Simulation summary

In$_{31}$RuTe$_{16}$S$_{32}$ [Cm] / r²SCAN+rVV10 / K$_{0}$: 20 GPa
LiGa [Fd-3m] / r²SCAN+rVV10 / heat of formation: -0.4 eV per atom; vs observed: formation enthalpy -69 kJ/mol (by direct reaction calorimetry)